Simulation summary

Task: estimate the r2SCAN result for chalcopyrite LiInSe2 (I-42d).
Answer: volume 26.3 Å³/atom

Q: What does r2SCAN+rVV10 give for tetragonal Cs2TaNF4 (P4mm, No. 99)?
A: The shear modulus is 16 GPa and the Young's modulus is 40 GPa.

Task: estimate the r2SCAN result for tetragonal Eu2MoO6 (I-42m, No. 121).
Answer: energy of formation -2.73 eV/atom

Q: What does r2SCAN give for monoclinic EuSiO2(OH)2 (C2, No. 5)?
A: The density is 4.49 g/cm³ and the cohesive energy is 5.19 eV/atom.

Task: estimate the r2SCAN result for CsRuO3 (P63/mmc).
Answer: energy of formation -1.40 eV/atom

Task: estimate the HSE06 result for tetragonal Ba2FeSbO6 (P4/mmm, No. 123).
Answer: calculated band gap 3.55 eV

Q: What does r2SCAN+rVV10 give for RbRuIF5 (P21/m)?
A: The density is 4.76 g/cm³, the energy above competing phases is 32 meV/atom and the cohesive energy is 3.76 eV/atom.

Q: What does r2SCANh give for monoclinic Lu2ZnHfO6 (P21/c, No. 14)?
A: The energy of formation is -3.35 eV/atom.

Q: What does r2SCAN give for EuNbB4 (P6/mmm)?
A: The density is 7.41 g/cm³, the energy above competing phases is 12 meV/atom, the cohesive energy is 6.17 eV/atom and the states at Fermi level is 0.40 per eV per atom.

Q: What does r2SCAN give for orthorhombic NaMn2ScO6 (Pmc21, No. 26)?
A: The density is 4.73 g/cm³ and the cohesive energy is 5.32 eV/atom.

Q: What does r2SCAN give for monoclinic CaLaCu (P21/m, No. 11)?
A: The net moment is 0.19 μB/atom.

Task: estimate the r2SCAN result for LiBa2B5O10 (P21/m).
Answer: energy of formation -2.85 eV/atom

Task: estimate the r2SCAN+rVV10 result for orthorhombic Pt2SeBr2 (Immm, No. 71).
Answer: volume 25.4 Å³/atom

Task: estimate the r2SCAN result for hexagonal ThCo4B (P6/mmm, No. 191).
Answer: density 10.49 g/cm³, energy above competing phases 33 meV/atom, cohesive energy 5.38 eV/atom and states at Fermi level 0.84 per eV per atom

Task: estimate the r2SCAN result for hexagonal SnNb3Se3 (P63/m, No. 176).
Answer: net moment 0.00 μB/atom

Task: estimate the HSE06 result for rhombohedral chromium tribromide.
Answer: calculated band gap 3.01 eV
Experimentally, it has an optical gap of 1.48 eV (1.6 K, photoluminescence).